monoclinic Li2CdSiO4 (No. 12), (001)-plane biaxial strain: -2.4% by DFT-PBEsol -> conduction-band effective mass 0.47 m₀
Hf3MoC4 (R-3m) by PET-MAD-S 1.6 (machine-learned potential) -> lowest ω_opt(Γ) (< 0 if imaginary) 88.35 cm⁻¹
trigonal SnSi5C6 (No. 156), under uniaxial strain of -3% in the [1-100] direction by GFN1-xTB (tight binding) -> hole effective mass (harmonic mean over directions) 1.121 m₀, strain energy Es 11.67 meV atom⁻¹, σ (uniaxial, tension positive) -10.75 GPa
tetragonal HgZnF4 (No. 141) by DFT-PBE -> conduction-band effective mass 0.32 m₀
hexagonal VSSe (No. 187), non-spin-polarized by WC (remark: doubtful: it includes the strain energy of another functional's geometry) -> energy difference E − EFM (reference initialized as FM) 31.91 meV per V atom
orthorhombic TiGeO4 (No. 65), +1% biaxial (010) strain at constant perpendicular cell length by PET-OMAD-S (machine-learned potential) -> strain energy Es 3.767 meV atom⁻¹, average in-plane normal stress (+ tensile, − compressive) 6.031 GPa
NaCl-type strontium telluride, under uniaxial strain of +2% in the [111] direction by DFT-PBE (remark: without LO-TO splitting) -> top zone-centre optical mode 110 cm⁻¹
cubic HfCo2 (No. 227), P = 9 GPa by DFT (r2SCAN) -> V/N 12.5 Å3/atom; vs experiment: HfCo2 (Fd-3m) at ambient pressure: volume 13.68 Å³/atom (diffraction)
M-yttrium tantalate (No. 15) by DFT-PBEsol -> relative energy vs. the P-4m2 polymorph -195.6 meV atom⁻¹
Sb2Se2Te, two-dimensional crystal by DFT-PBE (remark: without LO-TO splitting) -> top zone-centre optical mode 190 cm⁻¹
Mg3CdZn4O8 (Pm) by mBJ -> conduction-band effective mass 0.39 m₀
monoclinic WMo2VTe8 (No. 6) by DFT (LDA) -> density of states within about 0.4 eV of the Fermi energy 0.366 states/eV per atom
Sn2CO2, sheet by DFT-PBEsol -> cell length a 3.453 angstrom, avg. NN distance rNN 2.029 angstrom, thickness between the outermost atoms 4.550 angstrom, shortest Sn nearest-neighbour distance 2.002 angstrom, first-shell Sn bond distance (max.) 2.139 angstrom
rhombohedral GaAlO3 (No. 161), (0001)-plane biaxial strain: -0.8% by DFT-PBE -> out-of-plane strain normal to (0001) 0.475 %
rhombohedral Li2Cr3BiO8 (No. 166) by PBE+U -> total magnetic moment per atom 0.00 μB per atom
monoclinic La2Cu2ZnSn (No. 7) by DFT (r2SCAN) -> E_f -0.41 eV atom⁻¹
ilmenite-type magnesium metasilicate, (0001)-plane biaxial strain: -1% by DFT-PBEsol -> strain energy Es 3.063 meV atom⁻¹, average in-plane normal stress (+ tensile, − compressive) -5.532 GPa
orthorhombic CsTlIF2 (No. 44) by DFT-PBE -> E_f -1.78 eV atom⁻¹
rhombohedral Cd2SeTe (No. 160), (0001)-plane biaxial strain: +1.2% by bond-order (force field) -> V/N 31.1 Å3/atom
BiGaSe2Te, two-dimensional crystal by HSE06@PBE -> calculated Eg (direct) 1.035 eV
trigonal PdPtSbAs (No. 156) by PET-MAD-S 1.6 (machine-learned potential) -> C44 14.54 GPa, Poisson's ratio (Voigt–Reuss–Hill average) 0.401, polycrystalline P-wave velocity 3.631 km/s, transverse elastic wave velocity in the polycrystal 1.477 km/s, elastic-constant Debye temperature TD 185.6 K
AsI3 (R-3), at 4 GPa by SevenNet-0+D3(BJ) (machine-learned potential) -> lowest ω_opt(Γ) (< 0 if imaginary) 43.55 cm⁻¹
hexagonal Ru5Pt (No. 187), (0001)-plane biaxial strain: +1.5% by DFT (r2SCAN) -> density of states within about 0.2 eV of the Fermi energy 0.922 states/eV per atom, strain energy Es 11.64 meV atom⁻¹, average in-plane normal stress (+ tensile, − compressive) 8.930 GPa
tetragonal InPS4 (No. 82), P = 4 GPa by DFT-PBE -> cell length a 5.463 angstrom, cell length c 8.981 angstrom, volumetric mass density 3.396 g/cc, avg. NN distance rNN 2.119 angstrom, shortest P nearest-neighbour distance 2.046 angstrom, first-shell P bond distance (max.) 2.046 angstrom; vs experiment: InPS4 (I-4) at ambient pressure: a = 5.623, c = 9.058 Å (diffraction); InPS4 (tetragonal, I-4) at ambient pressure: density 3.16 g/cm³